With PBE0@PBE, we obtain for Bi₂PbBa₂ [Cmc2₁] (remark: doubtful: the step to a band edge, which was taken from another method's bands, may not hold here) a theoretical smallest direct gap of 1.044 eV.

Calculations on InTeI [P2₁/c] with optB88-vdW yield a theoretical smallest direct gap of 0.913 eV.

With rSCAN, we obtain for ZnYPO [R3̄m] a theoretical smallest direct gap of 1.682 eV.

With PBE0, we obtain for AlGa₃As₄ [P3m1] (+3.6% uniaxial strain along [0001]) a theoretical smallest direct gap of 1.734 eV. As measured, Ga0.75Al0.25As (alloy, F-43m) has a band gap of 1.81 eV (film, 300 K, direct, reflectivity).

With HSE06@PBE, we obtain for tantalum pentoxide [Pmmn] (-1.5% uniaxial strain along [010]) a theoretical smallest direct gap of 4.863 eV. Experimentally, unstrained Ta2O5 (Amm2) has a band gap of 4.0 eV (powder, diffuse reflectance).

With HSE06@PBE, we obtain for Li₈SiGeO₈ [Amm2] (+1.6% uniaxial strain along [010]) a theoretical smallest direct gap of 6.383 eV.

Calculations on HfSn₂GeSi₂N₈ [Pm] with HSE06@PBE yield a theoretical smallest direct gap of 2.935 eV.

With HSE06@PBE, we obtain for silver carbonate [C2/m] (at 5 GPa) a theoretical smallest direct gap of 1.938 eV.

With HSE06@PBE, we obtain for Cd₂ZnMg₃S₃Se₃ [Cm] (+1.5% uniaxial strain along [010]) a theoretical smallest direct gap of 2.593 eV.

Calculations on ZnCd₇S₈ [P3m1] with PBEsol yield a theoretical smallest direct gap of 1.109 eV.

With PBE, we obtain for Y2ScInN4 [C2/m] (+2% biaxial strain in the (100) plane, other dimensions held) a theoretical smallest direct gap of 1.490 eV.

Calculations on PbCdNa₂O₄ [I4̄m2] (at 3 GPa) with PBE+D3 yield a theoretical smallest direct gap of 1.390 eV.

With HSE06, we obtain for Cd2SSe [P3m1] a theoretical smallest direct gap of 1.805 eV.

Calculations on Al₂GaNP₂ [I4̄m2] with PBE yield a theoretical smallest direct gap of 0.372 eV.

Calculations on β-TaNO (+1.5% uniaxial strain along [100]) with SCAN yield a theoretical smallest direct gap of 2.549 eV. Experiment gives unstrained TaNO (P21/c) a smallest direct gap of 2.67 eV (powder, optical).

Calculations on NbCu₂KSe₄ [Ama2] (-2.4% biaxial strain in the (001) plane) with r2SCAN yield a theoretical smallest direct gap of 1.649 eV.

Calculations on InYSc₄N₆ [Pm] with RPBE yield a theoretical smallest direct gap of 0.561 eV.

With LDA, we obtain for orthorhombic zinc germanium nitride [Pna2₁] (+1.5% biaxial strain in the (001) plane) a theoretical smallest direct gap of 1.977 eV. Experimentally, unstrained ZnGeN2 (Pna21) has a band gap of 3.2 eV (powder, diffuse reflectance at room temperature).

Calculations on O2-lithium cobalt oxide [P6₃mc] with PBE yield a theoretical smallest direct gap of 1.084 eV.

With PBEsol, we obtain for wurtzite aluminum phosphide [P6₃mc] a theoretical smallest direct gap of 2.320 eV. In experiments on AlP (zincblende, F-43m), the smallest direct gap is 3.62 eV (300 K, excitonic gap, photoluminescence).

With LDA+U, we obtain for TiSi₂GeO₈ [P1̄] (on the lattice of SnSi2GeO8) a theoretical smallest direct gap of 1.770 eV.

With PBE0@PBE, we obtain for 3C-gallium phosphide (+2% uniaxial strain along [110], other dimensions held) a theoretical smallest direct gap of 3.194 eV. In experiments on unstrained GaP (zincblende, F-43m), the smallest direct gap is 2.8 eV (Γ15v to Γ1c).

Calculations on In₂Zn₃O₆ [P3m1] with PBE+D3 yield a theoretical smallest direct gap of 0.560 eV. Experimentally, In2Zn3O6 (lamellar, wurtzite-type ZnO slabs interspersed with InO3 lamella, R-3m) has a band gap of 2.6 eV.

Calculations on nickel phosphorus trisulfide [C2/m] (+1% uniaxial strain along [100]) with PBE+D3(BJ) yield a theoretical smallest direct gap of 0.700 eV. As measured, unstrained NiPS3 (C2/m) has a band gap of 1.6 eV.

With HSE06@PBE, we obtain for Ga₂InN₃ [P3m1] a theoretical smallest direct gap of 1.532 eV.

With GLLB-SC, we obtain for sodium thioantimonate [I4̄3m] (-2% uniaxial strain along [111]) a theoretical smallest direct gap of 3.530 eV.

Calculations on 4H-SiC [P63mc] with PBE0@PBE yield a theoretical smallest direct gap of 5.087 eV. When SiC (3C, F-43m) is measured, the smallest direct gap is 5.8 eV (X5v-X1c critical point transition, assigned with band calculation, reflectivity).

Calculations on corundum (alumina) with HSE06@PBE yield a theoretical smallest direct gap of 7.977 eV. When it is measured, the band gap is 8.7 eV (α, single crystal).

Calculations on MgCdTe₂ [P3m1] (-0.8% biaxial strain in the (0001) plane) with HSE06@PBE yield a theoretical smallest direct gap of 2.132 eV.

With HSEsol, we obtain for Ti₂PbBaO₆ [I4mm] (+1.6% biaxial strain in the (001) plane) a theoretical smallest direct gap of 3.386 eV.

Calculations on GeSi₂N₄ [Imma] (-1.6% biaxial strain in the (001) plane) with HSE06@PBE yield a theoretical smallest direct gap of 3.228 eV.

Calculations on GaIn₃TeSe₃ [P3m1] with r2SCAN+rVV10 yield a theoretical smallest direct gap of 0.631 eV.